Relaxed structures from a DFT study of interstitial W in PbSe (Fm-3m)

They can include metastable forms and reference structures, such as a clean host or a free molecule. Learned potentials proposed many of the starting structures, and made any amorphous part.

A periodic cell (Pb27Se27W, charge +1, atomic moments summing to 2.5 μB), relaxed in r2SCAN+rVV10 with forces of up to 0.13 eV/Å left:
55
Lattice="9.2109 0 -9.2109 0 9.2109 -9.2109 9.2109 9.2109 0" pbc="T T T"
Se 9.106 9.227 -15.454
Se 12.236 12.23 -15.353
Pb 6.137 9.252 -15.266
Se 15.278 15.306 -15.33
W 14.404 10.458 -13.592
Se 12.475 9.361 -12.358
Se 9.182 6.182 -12.33
Pb 12.342 6.211 -12.278
Pb 3.205 9.302 -12.292
Pb 9.234 9.281 -12.278
Se 9.161 12.361 -12.332
Pb 9.325 15.405 -12.284
Se 12.279 15.445 -12.328
Pb 6.195 6.222 -12.21
Se 6.279 9.256 -12.236
Pb 6.165 12.341 -12.242
Pb 12.164 12.441 -12.209
Se 15.329 12.305 -12.118
Se 9.144 3.066 -9.261
Se 12.224 6.143 -9.253
Se 2.96 9.237 -9.297
Se 9.105 9.233 -9.303
Se 9.139 15.343 -9.259
Pb 12.212 3.11 -9.177
Pb 3.08 6.171 -9.197
Se 6.077 6.179 -9.201
Pb 9.215 6.169 -9.212
Pb 6.131 9.259 -9.23
Pb 12.245 9.259 -9.2
Pb 9.237 12.318 -9.229
Se 12.235 12.328 -9.212
Pb 6.119 3.119 -9.116
Pb 15.332 6.209 -9.134
Se 6.077 12.337 -9.123
Se 15.137 9.28 -8.967
Pb 2.914 9.162 -6.299
Pb 6.264 12.484 -6.285
Pb 9.263 3.103 -6.193
Se 3.017 6.088 -6.169
Se 9.14 6.139 -6.177
Pb 12.251 6.135 -6.153
Se 6.104 9.03 -6.172
Pb 9.272 9.248 -6.184
Se 12.216 9.169 -6.217
Se 9.162 12.31 -6.188
Pb 3.076 3.055 -6.119
Pb 6.156 6.068 -6.061
Pb 0.05 6.184 -6.136
Se 6.073 3.012 -6.017
Se 9.534 9.303 -3.27
Pb 0.075 3.144 -3.096
Se 3.067 3.204 -3.082
Se 6.097 6.123 -3.071
Pb 6.738 8.959 -2.556
Pb 9.204 9.213 -0.018

A periodic cell (Pb64Se64W, charge +1, atomic moments summing to 2.4 μB), relaxed in r2SCAN+rVV10:
129
Lattice="-12.2813 0 12.2813 0 12.2813 12.2813 -12.2813 12.2813 0" pbc="T T T"
Pb -3.058 3.079 0.021
Pb -6.095 6.117 0.021
Pb -9.151 9.181 0.047
Pb -12.267 12.28 0.022
Pb -6.127 3.066 3.084
Se -3.066 3.079 3.086
Pb -9.187 6.115 3.109
Se -6.128 6.139 3.086
Pb -12.249 9.219 3.07
Se -9.218 9.22 3.111
Pb -15.343 12.297 3.081
Se -12.272 12.287 3.076
Pb -9.204 12.268 3.073
Pb -9.197 3.072 6.145
Pb -3.064 3.081 6.145
Pb -12.257 6.135 6.143
Se -9.202 6.146 6.137
Pb -15.345 9.212 6.141
Pb -9.192 9.216 6.076
Se -6.128 9.214 6.134
Se -15.361 12.285 6.146
Pb -12.304 12.31 6.146
Se -12.274 15.368 6.148
Se -6.131 3.073 6.15
Pb -6.125 6.143 6.161
Se -3.063 6.145 6.152
Se -12.261 9.229 6.155
Pb -18.418 12.293 6.152
Se -9.221 12.277 6.153
Pb -12.401 9.201 9.115
Pb -9.197 12.431 9.107
Se -9.198 3.01 9.214
Pb -12.276 3.057 9.221
Pb -9.201 6.011 9.24
Pb -15.344 6.135 9.232
Se -6.131 6.136 9.242
Se -12.269 6.174 9.214
Se -9.069 9.095 9.193
Pb -18.414 9.215 9.233
Se -15.369 9.227 9.235
Pb -5.999 9.224 9.237
Se -2.999 9.217 9.219
Pb -21.473 12.256 9.231
Se -18.438 12.279 9.233
Pb -15.355 12.314 9.201
Se -12.32 12.327 9.202
Se -6.16 12.28 9.225
Pb -18.404 15.351 9.216
Se -15.352 15.368 9.225
Pb -12.3 15.371 9.204
Se -9.211 15.387 9.235
Pb -15.331 18.423 9.216
Se -12.274 18.448 9.217
W -10.108 10.151 11.12
Se -9.286 5.861 12.209
Se -5.843 9.297 12.212
Se -12.28 3.059 12.296
Pb -12.244 6.096 12.265
Se -15.355 6.154 12.294
Se -18.32 9.223 12.272
Pb -15.362 9.23 12.293
Se -21.488 12.18 12.319
Pb -18.41 12.267 12.298
Se -15.377 12.289 12.283
Pb -6.086 12.266 12.273
Se -3.05 12.298 12.299
Pb -12.362 12.392 12.306
Pb -21.477 15.225 12.297
Se -18.4 15.361 12.293
Pb -15.344 15.368 12.301
Se -12.269 15.396 12.29
Pb -9.208 15.391 12.292
Se -6.131 15.363 12.291
Pb -18.336 18.35 12.304
Se -15.355 18.424 12.297
Pb -12.244 18.436 12.292
Se -9.213 18.365 12.282
Pb -15.204 21.493 12.301
Se -12.156 21.5 12.309
Se -12.103 9.25 12.351
Se -9.238 12.158 12.359
Pb -8.579 8.599 12.867
Pb -12.277 3.084 15.363
Pb -15.324 6.146 15.364
Se -12.256 6.151 15.353
Pb -18.378 9.204 15.385
Se -15.355 9.218 15.364
Pb -12.238 9.246 15.425
Se -18.421 12.281 15.367
Pb -15.346 12.283 15.373
Se -12.283 12.301 15.375
Pb -9.219 12.265 15.426
Se -6.133 12.272 15.369
Pb -18.392 15.347 15.384
Se -21.484 15.364 15.378
Se -15.34 15.354 15.364
Pb -12.261 15.367 15.376
Se -9.207 15.369 15.367
Pb -21.467 18.363 15.417
Se -18.396 18.415 15.377
Pb -15.327 18.41 15.383
Se -12.269 18.435 15.357
Pb -18.34 21.495 15.424
Se -15.349 21.496 15.376
Se -9.28 9.307 15.617
Pb -12.274 6.151 18.425
Pb -15.33 9.213 18.424
Pb -18.399 12.277 18.427
Se -15.349 12.29 18.438
Pb -12.274 12.292 18.447
Pb -21.482 15.374 18.422
Se -18.414 15.352 18.437
Pb -15.338 15.356 18.435
Se -12.271 15.364 18.438
Se -21.48 18.423 18.41
Pb -18.388 18.407 18.441
Se -15.336 18.432 18.439
Se -18.401 21.495 18.416
Se -12.276 9.224 18.476
Se -9.213 12.295 18.486
Pb -21.469 21.495 18.538
Pb -15.328 12.297 21.505
Se -12.29 12.301 21.514
Pb -18.397 15.362 21.514
Se -15.341 15.361 21.506
Pb -21.479 18.439 21.518
Se -18.417 18.426 21.507
Pb -24.522 21.491 21.514
Se -21.468 21.477 21.594

A periodic cell (Pb27Se27W, charge +6), relaxed in HSE06 with forces of up to 0.10 eV/Å left:
55
Lattice="9.2109 0 -9.2109 0 9.2109 -9.2109 9.2109 9.2109 0" pbc="T T T"
Se 9.205 9.198 -15.35
Se 12.461 12.498 -15.201
Se 15.188 15.183 -15.194
W 13.829 13.815 -13.826
Se 12.471 15.186 -12.461
Se 15.201 12.505 -12.446
Se 9.32 6.117 -12.315
Pb 12.272 6.131 -12.272
Se 12.321 9.087 -12.315
Pb 9.243 9.195 -12.285
Se 6.16 9.324 -12.284
Se 9.174 12.303 -12.29
Pb 6.198 12.251 -12.245
Pb 11.975 11.899 -11.982
Pb 6.505 6.506 -11.943
Se 12.321 6.111 -9.312
Se 6.151 12.302 -9.265
Se 9.223 3.066 -9.222
Pb 9.223 6.145 -9.22
Se 3.096 9.195 -9.243
Pb 6.158 9.194 -9.203
Se 9.222 9.18 -9.222
Pb 12.282 9.188 -9.247
Se 15.352 9.2 -9.2
Pb 9.218 12.262 -9.224
Se 12.293 12.292 -9.178
Se 9.226 15.317 -9.22
Pb 9.22 18.408 -9.222
Pb 6.188 3.01 -9.107
Pb 3.053 6.149 -9.145
Se 6.129 6.113 -9.13
Pb 11.945 6.497 -6.499
Pb 6.464 11.896 -6.465
Pb 6.161 0.043 -6.163
Se 6.161 2.996 -6.162
Pb 9.099 3.008 -6.192
Pb 6.173 6.128 -6.175
Pb 0.088 6.153 -6.179
Se 3.029 6.189 -6.2
Pb 3.036 9.094 -6.197
Pb 9.199 9.188 -6.162
Se 12.285 9.312 -6.161
Pb 12.241 12.24 -6.205
Se 9.266 12.293 -6.151
Se 9.132 6.115 -6.124
Se 6.131 9.085 -6.125
Pb 3.071 0.043 -3.076
Se 3.069 3 -3.075
Pb 9.144 6.159 -3.054
Se 9.243 9.204 -3.093
Pb 0.125 3.014 -3.047
Se 6.207 6.202 -3.031
Pb 6.19 9.108 -3.045
Pb 3.037 3.007 -0.134
Pb 6.178 6.157 -0.092

A periodic cell (Pb27Se27W, charge +5, net moment 1 μB), relaxed in HSE06:
55
Lattice="9.2109 0 -9.2109 0 9.2109 -9.2109 9.2109 9.2109 0" pbc="T T T"
Se 9.187 9.196 -15.315
Se 12.323 12.545 -15.295
Se 15.169 15.15 -15.164
W 13.806 13.676 -13.801
Se 12.454 15.157 -12.436
Se 9.304 6.105 -12.278
Pb 12.257 6.142 -12.272
Se 12.317 9.126 -12.28
Pb 9.202 9.196 -12.287
Pb 6.144 12.287 -12.254
Se 9.207 12.279 -12.254
Se 15.302 12.553 -12.303
Se 6.165 9.372 -12.234
Pb 6.441 6.48 -11.961
Pb 11.995 11.944 -12
Se 12.314 6.096 -9.292
Se 9.212 3.052 -9.189
Pb 3.024 6.141 -9.155
Pb 9.194 6.131 -9.204
Se 3.088 9.197 -9.218
Pb 6.111 9.194 -9.198
Se 9.219 9.175 -9.183
Pb 12.241 9.176 -9.243
Se 15.349 9.2 -9.151
Pb 9.192 12.243 -9.207
Se 6.145 12.276 -9.194
Se 12.281 12.272 -9.201
Se 9.216 15.304 -9.184
Pb 6.148 3.019 -9.092
Se 6.124 6.098 -9.101
Pb 11.961 6.463 -6.44
Pb 6.403 11.939 -6.403
Pb 9.078 3.013 -6.164
Pb 0.033 6.139 -6.167
Se 3.004 6.211 -6.182
Pb 2.989 9.149 -6.201
Pb 9.156 9.172 -6.157
Pb 12.235 12.269 -6.165
Se 6.107 2.997 -6.101
Pb 6.129 6.136 -6.145
Se 9.108 6.097 -6.088
Se 6.122 9.118 -6.085
Pb 15.302 9.21 -6.137
Se 12.267 9.356 -6.138
Se 9.204 12.27 -6.122
Se 3.088 3.004 -3.087
Se 9.249 9.205 -3.053
Pb 12.263 9.217 -3.098
Pb 0.095 3.025 -3.042
Se 6.196 6.228 -2.997
Pb 9.146 6.153 -3.039
Pb 6.156 9.167 -3.035
Pb 3.021 3.014 -0.115
Pb 6.148 6.15 -0.045
Pb 9.18 9.181 -0.008

A periodic cell (Pb27Se27W, charge +4, net moment 2 μB), relaxed in HSE06:
55
Lattice="9.2109 0 -9.2109 0 9.2109 -9.2109 9.2109 9.2109 0" pbc="T T T"
Se 9.211 9.184 -15.321
Se 12.382 12.424 -15.288
Se 15.168 15.083 -15.147
W 13.639 13.734 -13.638
Se 9.303 6.13 -12.273
Pb 9.187 9.206 -12.292
Se 12.303 9.208 -12.261
Se 6.164 9.337 -12.25
Se 15.299 12.464 -12.349
Se 12.348 15.336 -12.32
Se 9.216 12.282 -12.249
Pb 6.436 6.444 -12.045
Pb 11.989 11.979 -11.997
Se 12.313 6.123 -9.276
Se 6.149 12.273 -9.26
Se 9.222 3.061 -9.196
Pb 3.022 6.141 -9.163
Pb 9.179 6.124 -9.193
Se 3.093 9.203 -9.208
Pb 6.11 9.19 -9.208
Se 9.225 9.183 -9.185
Pb 12.239 9.18 -9.223
Se 15.36 9.193 -9.174
Pb 9.181 12.246 -9.202
Se 12.278 12.271 -9.205
Se 9.239 15.314 -9.204
Pb 6.146 3.01 -9.133
Se 6.137 6.1 -9.138
Pb 12.03 6.409 -6.431
Pb 6.376 11.988 -6.395
Pb 9.118 3.002 -6.167
Pb 6.136 6.102 -6.159
Pb 3.009 9.151 -6.189
Pb 9.159 9.164 -6.162
Pb 15.318 9.175 -6.158
Pb 9.21 15.334 -6.161
Se 6.151 2.945 -6.136
Se 9.15 6.097 -6.099
Se 3.005 6.183 -6.136
Se 6.133 9.066 -6.097
Se 12.285 9.297 -6.13
Se 9.269 12.263 -6.122
Pb 12.248 12.271 -6.14
Pb 3.043 0.052 -3.095
Pb 0.048 3.059 -3.067
Se 3.088 3.09 -3.081
Pb 6.115 3.093 -3.069
Pb 3.079 6.14 -3.094
Pb 6.144 9.18 -3.061
Se 9.245 9.212 -3.056
Se 6.158 6.217 -2.988
Pb 9.146 6.158 -3.044
Pb 3.039 3.05 -0.069
Pb 6.14 6.14 -0.018
Pb 9.181 9.195 -0.015

A periodic cell (Pb27Se27W, charge +3, net moment 3 μB), relaxed in HSE06:
55
Lattice="9.2109 0 -9.2109 0 9.2109 -9.2109 9.2109 9.2109 0" pbc="T T T"
Pb 15.332 18.361 -15.385
Se 9.237 9.172 -15.33
Se 12.5 12.383 -15.26
Se 15.263 15.092 -15.236
W 13.602 14.005 -13.604
Se 15.264 12.428 -12.453
Se 9.269 6.127 -12.292
Pb 12.266 6.144 -12.287
Pb 9.164 9.213 -12.315
Se 12.302 9.203 -12.256
Se 6.157 9.253 -12.266
Se 9.183 12.287 -12.267
Se 12.252 15.464 -12.196
Pb 6.414 6.364 -11.997
Pb 12.012 12.024 -12.035
Se 6.154 12.252 -9.302
Se 9.233 3.061 -9.206
Pb 9.175 6.122 -9.202
Se 12.321 6.134 -9.218
Se 3.099 9.201 -9.186
Pb 6.11 9.2 -9.217
Se 9.235 9.182 -9.192
Pb 12.252 9.206 -9.21
Se 15.372 9.175 -9.196
Pb 9.18 12.25 -9.215
Pb 15.357 12.221 -9.187
Se 12.299 12.283 -9.18
Pb 6.139 15.329 -9.214
Se 9.241 15.317 -9.205
Pb 3.035 6.145 -9.116
Se 6.146 6.097 -9.135
Pb 11.994 6.343 -6.399
Pb 6.309 12.034 -6.332
Se 6.211 2.926 -6.19
Pb 9.16 2.994 -6.182
Pb 3.045 9.17 -6.158
Pb 9.162 9.182 -6.174
Pb 9.197 15.314 -6.152
Pb 6.105 6.073 -6.124
Se 9.161 6.1 -6.12
Se 3.048 6.153 -6.086
Se 6.157 9.033 -6.12
Se 12.305 9.222 -6.121
Se 9.319 12.252 -6.128
Pb 12.253 12.272 -6.146
Pb 3.026 0.093 -3.083
Se 3.063 3.117 -3.053
Pb 6.112 3.075 -3.077
Pb 9.111 6.15 -3.059
Pb 6.109 9.197 -3.098
Se 9.231 9.203 -3.059
Pb 9.204 12.274 -3.09
Se 6.117 6.182 -3.02
Pb 3.05 3.053 -0.019
Pb 9.181 9.194 -0.024

A periodic cell (Pb27Se27W, charge +2, net moment 2 μB), relaxed in HSE06:
55
Lattice="9.2109 0 -9.2109 0 9.2109 -9.2109 9.2109 9.2109 0" pbc="T T T"
Se 9.239 9.172 -15.351
Pb 9.179 12.2 -15.399
Pb 15.338 18.337 -15.372
Se 12.494 12.388 -15.263
Se 15.25 15.086 -15.229
W 13.539 14.053 -13.54
Se 15.266 12.409 -12.479
Se 9.263 6.126 -12.319
Pb 12.252 6.158 -12.261
Pb 9.162 9.202 -12.32
Se 12.304 9.219 -12.27
Se 6.147 9.253 -12.292
Se 9.166 12.286 -12.29
Se 12.215 15.532 -12.178
Pb 6.386 6.35 -11.985
Pb 12.005 12.045 -12.023
Se 6.154 12.231 -9.318
Se 9.236 3.057 -9.225
Pb 9.191 6.121 -9.211
Se 12.341 6.131 -9.235
Se 3.103 9.207 -9.194
Pb 6.128 9.191 -9.202
Se 9.234 9.187 -9.209
Pb 12.281 9.197 -9.193
Se 15.38 9.176 -9.218
Pb 15.383 12.209 -9.187
Pb 3.078 12.274 -9.2
Pb 9.196 12.252 -9.211
Se 12.305 12.279 -9.172
Pb 6.151 15.305 -9.193
Se 9.246 15.312 -9.226
Pb 3.064 6.132 -9.078
Se 6.145 6.087 -9.116
Pb 11.977 6.325 -6.383
Pb 6.31 12.09 -6.308
Se 6.223 2.897 -6.212
Pb 9.17 9.177 -6.169
Pb 9.18 15.293 -6.159
Pb 3.067 3.075 -6.125
Pb 6.096 6.068 -6.105
Se 9.124 6.087 -6.129
Se 3.024 6.152 -6.084
Se 6.163 9.048 -6.144
Pb 3.066 9.174 -6.139
Se 12.315 9.229 -6.127
Se 9.332 12.227 -6.147
Pb 3.034 0.139 -3.074
Se 3.06 3.124 -3.058
Pb 6.114 3.087 -3.078
Pb 9.078 6.134 -3.084
Pb 6.109 9.189 -3.099
Se 9.223 9.209 -3.08
Pb 9.185 12.278 -3.094
Se 6.103 6.171 -3.008
Pb 9.208 9.179 -0.03

A periodic cell (Pb27Se27W), relaxed in HSE06:
55
Lattice="9.2109 0 -9.2109 0 9.2109 -9.2109 9.2109 9.2109 0" pbc="T T T"
Se 9.233 9.174 -15.372
Pb 9.203 12.209 -15.404
Pb 15.346 18.31 -15.356
Se 12.547 12.371 -15.289
Se 15.207 15.062 -15.231
W 13.444 14.21 -13.483
Se 15.257 12.405 -12.545
Se 9.323 6.176 -12.335
Pb 12.27 6.197 -12.251
Se 6.157 9.245 -12.329
Pb 9.188 9.219 -12.326
Se 12.326 9.209 -12.301
Se 9.127 12.302 -12.316
Pb 18.381 12.308 -12.337
Pb 12.095 12.118 -12.135
Se 12.217 15.69 -12.137
Pb 6.349 6.233 -11.992
Se 6.199 12.223 -9.375
Se 12.391 6.17 -9.268
Pb 9.256 12.261 -9.257
Se 9.289 15.288 -9.252
Pb 9.255 18.39 -9.254
Se 9.249 3.034 -9.237
Pb 9.214 6.12 -9.23
Se 3.113 9.216 -9.211
Pb 6.161 9.188 -9.217
Se 9.235 9.163 -9.223
Pb 12.329 9.221 -9.195
Se 15.383 9.173 -9.239
Pb 15.398 12.209 -9.208
Pb 3.128 12.301 -9.171
Pb 6.161 15.301 -9.185
Se 6.196 6.087 -9.071
Se 12.33 12.301 -9.15
Pb 3.09 6.115 -9.048
Pb 11.936 6.219 -6.351
Se 6.28 2.862 -6.28
Pb 6.275 12.135 -6.282
Se 9.028 6.099 -6.162
Se 6.159 9.022 -6.167
Pb 9.203 9.189 -6.165
Se 9.373 12.228 -6.186
Pb 9.163 15.301 -6.16
Pb 3.078 3.075 -6.141
Pb 6.065 6.054 -6.086
Se 2.95 6.21 -6.099
Pb 3.102 9.234 -6.143
Se 12.319 9.222 -6.138
Pb 3.068 0.225 -3.091
Pb 6.13 3.083 -3.093
Pb 9.075 6.12 -3.124
Pb 6.137 9.238 -3.107
Se 9.23 9.226 -3.108
Se 3.025 3.161 -3.034
Se 6.152 6.221 -2.967

A periodic cell (Pb27Se27W, charge +2, net moment 4 μB), relaxed in HSE06:
55
Lattice="9.2109 0 -9.2109 0 9.2109 -9.2109 9.2109 9.2109 0" pbc="T T T"
Pb 9.204 12.228 -15.392
Pb 15.342 18.376 -15.364
Se 9.228 9.188 -15.348
Se 12.438 12.382 -15.34
Se 15.25 15.124 -15.235
W 13.636 13.945 -13.602
Se 15.359 12.379 -12.42
Se 9.305 6.142 -12.29
Pb 9.19 9.197 -12.302
Se 6.157 9.291 -12.291
Se 12.296 9.274 -12.275
Se 9.231 12.283 -12.275
Se 12.254 15.511 -12.247
Pb 6.386 6.358 -12.023
Pb 12.035 12.05 -12.046
Se 12.293 6.146 -9.297
Se 6.154 12.256 -9.298
Se 9.227 3.068 -9.219
Pb 9.201 6.127 -9.204
Pb 3.056 6.154 -9.169
Se 3.086 9.219 -9.213
Pb 6.132 9.193 -9.203
Se 9.222 9.2 -9.208
Pb 12.275 9.195 -9.208
Se 15.365 9.19 -9.217
Pb 15.376 12.233 -9.21
Pb 9.191 12.266 -9.202
Se 12.285 12.283 -9.227
Se 9.217 15.344 -9.212
Se 6.145 6.109 -9.127
Pb 12.032 6.337 -6.378
Pb 6.302 12.052 -6.314
Se 6.203 2.942 -6.195
Se 3.025 6.182 -6.157
Pb 3.054 9.206 -6.179
Pb 9.185 9.182 -6.159
Pb 3.067 3.077 -6.133
Pb 6.111 6.069 -6.116
Se 9.136 6.109 -6.141
Se 6.157 9.061 -6.147
Se 12.304 9.281 -6.146
Se 9.304 12.256 -6.148
Pb 9.227 15.322 -6.147
Pb 3.063 0.09 -3.092
Pb 6.123 3.084 -3.082
Se 3.11 3.157 -3.102
Pb 3.091 6.145 -3.097
Pb 9.165 6.157 -3.063
Pb 6.157 9.207 -3.077
Se 9.227 9.217 -3.07
Pb 9.211 12.283 -3.087
Se 6.16 6.185 -3.019
Pb 3.074 3.071 -0.008
Pb 6.142 6.118 -0.024
Pb 9.205 9.191 -0.016

A periodic cell (Pb27Se27W, charge +1, net moment 1 μB), relaxed in HSE06:
55
Lattice="9.2109 0 -9.2109 0 9.2109 -9.2109 9.2109 9.2109 0" pbc="T T T"
Se 9.239 9.176 -15.358
Pb 15.334 18.318 -15.365
Se 12.508 12.372 -15.308
Se 15.209 15.068 -15.195
W 13.455 14.059 -13.499
Se 15.277 12.416 -12.485
Se 9.344 6.154 -12.312
Pb 12.275 6.163 -12.269
Pb 9.157 9.184 -12.324
Se 6.161 9.258 -12.301
Se 12.323 9.28 -12.276
Se 9.15 12.28 -12.276
Pb 18.374 12.291 -12.327
Se 12.237 15.604 -12.155
Pb 6.362 6.271 -12.017
Pb 11.999 12.086 -12.034
Se 6.171 12.221 -9.328
Se 9.237 3.04 -9.22
Pb 9.185 6.114 -9.225
Se 12.355 6.143 -9.239
Se 3.105 9.204 -9.195
Pb 6.132 9.169 -9.213
Se 9.236 9.17 -9.206
Pb 12.288 9.183 -9.195
Se 15.382 9.177 -9.211
Pb 9.197 12.247 -9.218
Pb 15.392 12.214 -9.194
Pb 3.102 12.273 -9.187
Se 12.304 12.274 -9.179
Pb 6.144 15.301 -9.171
Se 9.269 15.291 -9.234
Pb 3.072 6.115 -9.076
Se 6.169 6.08 -9.076
Pb 11.958 6.28 -6.358
Pb 6.274 12.113 -6.284
Se 6.243 2.869 -6.233
Pb 9.18 2.994 -6.196
Pb 9.163 9.162 -6.17
Se 9.347 12.224 -6.159
Pb 9.155 15.291 -6.152
Pb 3.054 3.074 -6.117
Pb 6.078 6.047 -6.094
Se 9.071 6.092 -6.144
Se 2.964 6.17 -6.103
Se 6.158 9.033 -6.14
Pb 3.071 9.199 -6.146
Se 12.319 9.216 -6.131
Pb 3.035 0.168 -3.08
Pb 6.104 3.087 -3.083
Se 3.058 3.156 -3.061
Pb 9.087 6.12 -3.104
Pb 6.118 9.213 -3.099
Se 9.241 9.215 -3.084
Se 6.164 6.212 -2.947
Pb 9.21 9.17 -0.042

A periodic cell (Pb27Se27W, charge +1, net moment 3 μB), relaxed in HSE06:
55
Lattice="9.2109 0 -9.2109 0 9.2109 -9.2109 9.2109 9.2109 0" pbc="T T T"
Pb 12.282 12.273 -18.407
Pb 9.185 12.209 -15.395
Pb 15.313 18.334 -15.36
Se 9.236 9.182 -15.342
Se 12.45 12.347 -15.335
Se 15.236 15.111 -15.217
W 13.532 14 -13.578
Se 15.331 12.382 -12.426
Se 9.314 6.133 -12.282
Pb 9.164 9.176 -12.316
Se 6.163 9.292 -12.288
Se 12.313 9.284 -12.259
Se 9.201 12.277 -12.267
Pb 18.378 12.274 -12.298
Se 12.246 15.564 -12.19
Pb 6.348 6.328 -12.005
Pb 12.014 12.059 -12.029
Se 12.327 6.135 -9.292
Se 6.152 12.221 -9.301
Se 9.228 3.051 -9.209
Pb 9.194 6.115 -9.212
Se 3.095 9.216 -9.188
Pb 6.113 9.169 -9.204
Se 9.235 9.193 -9.192
Pb 12.266 9.171 -9.204
Se 15.385 9.182 -9.205
Pb 15.373 12.215 -9.212
Pb 9.18 12.255 -9.205
Se 12.295 12.271 -9.206
Pb 6.129 15.304 -9.207
Se 9.235 15.325 -9.199
Pb 9.198 18.375 -9.241
Pb 3.061 6.126 -9.133
Se 6.156 6.084 -9.085
Pb 11.97 6.312 -6.363
Pb 6.288 12.091 -6.291
Se 6.215 2.898 -6.2
Pb 3.04 9.182 -6.163
Pb 9.156 9.151 -6.165
Pb 3.063 3.075 -6.121
Pb 6.072 6.045 -6.09
Se 9.078 6.085 -6.112
Se 2.992 6.159 -6.13
Se 6.166 9.061 -6.139
Se 12.323 9.265 -6.125
Se 9.323 12.223 -6.135
Pb 9.19 15.293 -6.147
Pb 3.043 0.113 -3.1
Pb 6.11 3.087 -3.083
Se 3.097 3.163 -3.089
Pb 9.137 6.128 -3.078
Pb 3.075 6.151 -3.077
Pb 6.128 9.203 -3.082
Se 9.234 9.219 -3.057
Se 6.164 6.186 -2.981

A periodic cell (Pb27Se27W, charge +6), relaxed in DD-RSH-CAM:
55
Lattice="9.2109 0 -9.2109 0 9.2109 -9.2109 9.2109 9.2109 0" pbc="T T T"
Se 9.204 9.198 -15.348
Se 12.446 12.489 -15.215
Se 15.193 15.194 -15.201
W 13.828 13.801 -13.827
Se 12.465 15.196 -12.454
Se 15.215 12.497 -12.43
Se 9.318 6.118 -12.315
Se 12.322 9.088 -12.317
Pb 9.244 9.196 -12.286
Se 6.161 9.322 -12.284
Pb 6.189 12.261 -12.253
Se 9.18 12.307 -12.295
Pb 6.492 6.492 -11.957
Pb 11.987 11.91 -11.995
Se 12.322 6.11 -9.309
Se 6.146 12.306 -9.26
Se 9.222 3.07 -9.221
Pb 3.058 6.146 -9.167
Pb 9.224 6.147 -9.22
Se 3.098 9.195 -9.244
Pb 6.157 9.195 -9.202
Se 9.223 9.181 -9.223
Pb 12.284 9.189 -9.248
Se 15.35 9.2 -9.199
Pb 9.218 12.264 -9.224
Se 12.297 12.296 -9.184
Se 9.226 15.318 -9.22
Pb 9.22 18.408 -9.221
Pb 6.186 3.014 -9.123
Se 6.129 6.113 -9.133
Pb 11.958 6.483 -6.486
Pb 6.451 11.907 -6.452
Pb 6.157 0.017 -6.159
Se 6.159 2.996 -6.16
Pb 9.114 3.011 -6.19
Pb 6.164 6.113 -6.165
Pb 0.068 6.151 -6.173
Se 3.029 6.191 -6.201
Pb 3.038 9.11 -6.195
Pb 9.198 9.189 -6.161
Se 12.285 9.309 -6.162
Pb 12.249 12.249 -6.197
Se 9.134 6.114 -6.124
Se 6.13 9.084 -6.123
Se 9.26 12.298 -6.147
Pb 3.077 0.018 -3.081
Se 3.069 2.999 -3.076
Pb 3.071 6.117 -3.07
Pb 9.165 6.156 -3.059
Se 9.244 9.204 -3.095
Pb 0.108 3.019 -3.048
Se 6.208 6.205 -3.032
Pb 6.188 9.127 -3.046
Pb 3.038 3.011 -0.118
Pb 6.173 6.155 -0.072

A periodic cell (Pb27Se27W, charge +5, net moment 1 μB), relaxed in DD-RSH-CAM:
55
Lattice="9.2109 0 -9.2109 0 9.2109 -9.2109 9.2109 9.2109 0" pbc="T T T"
Se 9.185 9.197 -15.315
Se 12.312 12.541 -15.308
Se 15.177 15.154 -15.175
W 13.806 13.673 -13.802
Se 12.445 15.161 -12.427
Se 9.306 6.102 -12.279
Pb 12.266 6.133 -12.28
Se 12.318 9.124 -12.284
Pb 9.202 9.194 -12.286
Pb 6.139 12.298 -12.259
Se 9.21 12.282 -12.258
Se 15.311 12.551 -12.292
Se 6.163 9.372 -12.237
Pb 6.433 6.47 -11.97
Pb 12.006 11.95 -12.013
Se 12.315 6.092 -9.294
Se 9.212 3.054 -9.19
Pb 3.031 6.14 -9.169
Pb 9.195 6.132 -9.203
Se 3.088 9.198 -9.22
Pb 6.113 9.192 -9.198
Se 9.218 9.178 -9.184
Pb 12.244 9.175 -9.242
Pb 9.193 12.244 -9.206
Se 6.141 12.279 -9.19
Se 12.283 12.274 -9.205
Se 9.217 15.302 -9.184
Pb 6.149 3.022 -9.103
Se 6.123 6.095 -9.099
Se 15.345 9.2 -9.15
Pb 11.969 6.452 -6.432
Pb 6.391 11.945 -6.392
Pb 9.088 3.016 -6.163
Se 3.003 6.212 -6.182
Pb 2.991 9.163 -6.199
Pb 9.158 9.171 -6.155
Pb 12.241 12.278 -6.159
Pb 9.23 15.35 -6.16
Se 6.105 2.997 -6.099
Pb 6.121 6.126 -6.136
Se 9.106 6.093 -6.087
Se 6.118 9.116 -6.083
Pb 15.302 9.197 -6.132
Se 12.267 9.354 -6.138
Se 9.199 12.272 -6.12
Se 3.09 3.005 -3.088
Se 9.249 9.206 -3.056
Pb 12.267 9.205 -3.099
Pb 0.083 3.028 -3.042
Se 6.197 6.231 -2.997
Pb 9.16 6.152 -3.043
Pb 6.156 9.183 -3.034
Pb 3.022 3.017 -0.105
Pb 6.144 6.149 -0.033
Pb 9.181 9.181 -0.007
